Computed values

[rVV10] C20H13Br2Sb (space group P-1) (remark: doubtful: it relaxed to a cell whose proportions differ from the given one's by over 8%): electron effective mass = 3.97 m_e
[PET-OMat-S (machine-learned potential)] Ta2IrNi8 (space group C2/m): volume = 12.3 Å³/atom
[r²SCAN] Al4NP2Sb (space group Amm2), +4.5% shear deformation between [010] and [001]: density of states within about 0.2 eV of the Fermi level = 0.130 states/eV per atom, energy relative to the unstrained cell = 8.091 meV/atom, shear stress = 2.923 GPa
[r²SCAN] SrAl2ZrO6 (space group R32): electron effective mass = 1.42 m_e
[GGA-PBEsol] LiInTe2 (space group I-42d), keeping the LiGaTe2 lattice: lowest optical phonon at the zone centre (negative if imaginary) = 25.85 cm⁻¹, mean electronic relative permittivity = 7.573, long-wavelength refractive index (mean over directions) = 2.752
[MACE-MPA-0 (machine-learned potential)] Li5BiO5 (space group C2/m): volume = 11.1 Å³/atom [experiment: Li5BiO5 (Cm): volume 10.52 Å³/atom (diffraction)]
[r²SCAN] Nb3W2Mo3 (space group Immm), +2% (001) biaxial strain: lattice constant a = 3.266 Å, lattice constant b = 4.606 Å, lattice constant c = 17.90 Å, density = 11.52 g/cm³, mean distance to the nearest neighbour = 2.734 Å, shortest distance from Nb to its first shell of neighbours = 2.766 Å
[GGA-PBEsol] RhCo4Ga5 (space group P4/mmm), -1% axial strain in the [001] direction: volume = 11.8 Å³/atom
[PET-OMAD-S (machine-learned potential)] In3Al3As4P2 (space group Cm): shear modulus (Hill average) = 30.42 GPa, Young's modulus (Hill average) = 78.84 GPa, Poisson's ratio (Hill average) = 0.296, Vickers hardness (empirical estimate) = 4.594 GPa, longitudinal speed of sound in a polycrystal = 4.858 km/s, transverse speed of sound in a polycrystal = 2.616 km/s
[SOGGA] Sb6TeSe3 (space group Pm), +3.6% biaxial strain in the (100) plane, other dimensions held: density of states within about 0.2 eV of the Fermi level = 0.414 states/eV per atom, energy relative to the unstrained cell = 20.11 meV/atom, mean in-plane stress, positive in tension = 3.070 GPa
[optB86b-vdW] NaCl-type USb: density of states within about 0.2 eV of the Fermi level = 3.567 states/eV per atom, mean Fermi velocity = 0.892 10⁵ m/s, spin polarisation near the Fermi level = 86.50 %, largest spin moment on one atom = 2.394 μB [experiment: ordered moment 2.82 μB (rock-salt, for U, neutron scattering)]
[DD-RSH-CAM] alpha-Na2UO4, +4.5% shear deformation between [100] and [010]: theoretical smallest direct gap = 6.048 eV
[HSE] MgNiO2 (space group Pmmm) (remark: doubtful): hole mass (harmonic mean over directions) = 1.076 m_e
[MS-B86bl] Cu5Ag5Sn2 (space group Pmmm): density of states within about 0.4 eV of the Fermi level = 0.279 states/eV per atom
[rev-vdW-DF2] Bi3SbSeTe5 (space group R3m), +1% (0001) biaxial strain: theoretical smallest direct gap = 0.181 eV
[PET-OMAD-S (machine-learned potential)] BaCaV2O7 (space group C2): volume = 16.1 Å³/atom
[GGA-PBEsol] MgGeN2 (space group Cm): shear modulus (Hill average) = 79.26 GPa, Young's modulus (Hill average) = 202.9 GPa, Poisson's ratio (Hill average) = 0.280, longitudinal speed of sound in a polycrystal = 7.688 km/s, transverse speed of sound in a polycrystal = 4.249 km/s
[GGA-PBEsol] TiRuAl (space group Amm2), +3% axial strain in the [001] direction: volume = 15.3 Å³/atom
[SevenNet-0 (machine-learned potential)] SnCdO2 (space group P21/m): volume = 17.3 Å³/atom
[r²SCAN+D3(BJ)] CsRb3P2Br10 (space group Pmm2), external pressure of 0.5 GPa (remark: doubtful): electron effective mass = 0.59 m_e
[GGA-PBEsol] Pt6HfGe4 (space group P-6m2): elastic constant C33 = 226.6 GPa, elastic constant C44 = 51.09 GPa, Poisson's ratio (Hill average) = 0.407, longitudinal speed of sound in a polycrystal = 3.820 km/s, transverse speed of sound in a polycrystal = 1.513 km/s, elastic Debye temperature = 202.0 K
[r²SCAN+rVV10] Au2Co2TeO6 (space group C2/m): largest spin moment on one atom = 2.666 μB
[HSE] AlNi (space group C2/m), +3% (001) biaxial strain: theoretical band gap = 0.00 eV [experiment: unstrained AlNi (CsCl structure, Pm-3m): band gap 0 eV (metallic, no gap)]
[HSE] MgGa2Se2S2 (space group C2): electron effective mass = 0.20 m_e
[HSE] GdAuAl4Ge2 (space group R-3m): density of states within about 0.2 eV of the Fermi level = 0.167 states/eV per atom, spin polarisation near the Fermi level = 6.47 %, largest spin moment on one atom = 7.123 μB
[r²SCAN] perovskite SrBiO3, -1.5% (010) biaxial strain: onset of strong absorption (10 per μm) = 1.426 eV, reflectance at 589 nm = 10.49 %, refractive index at 589 nm = 1.613, extinction coefficient at 589 nm = 0.617, refractive index at 193 nm = 2.191, extinction coefficient at 193 nm = 1.249
[r²SCAN] Cu4ZrS4 (space group I-42m): formation energy = -0.72 eV/atom
[HSE] MnIr2Al (space group P4/mmm): volume = 13.8 Å³/atom
[rev-vdW-DF2] SnO (space group Pca21), under uniaxial strain of +3% in the [100] direction, other dimensions fixed: onset of strong absorption (10 per μm) = 2.721 eV, reflectance at 589 nm = 25.65 %, refractive index at 589 nm = 3.048, extinction coefficient at 589 nm = 0.104, refractive index at 193 nm = 1.668, extinction coefficient at 193 nm = 1.261 [experiment: unstrained SnO (P4/nmm): refractive index 2.78 (at 589 nm)]
[PBEsol+DMFT] Cr3Ir13 (space group Amm2): largest lasting moment of a d shell in the paramagnet = 0.680 μB, largest instantaneous moment of a d shell = 2.178 μB, mass enhancement of the quasiparticles = 1.240
[GGA-PBEsol] CsNaCd2P2 (space group P4mm): volume = 26.9 Å³/atom
[RPA@PBEsol] FeCo2Ni (space group I-4m2) (remark: doubtful: it includes the strain energy of another functional's geometry): formation energy = -0.03 eV/atom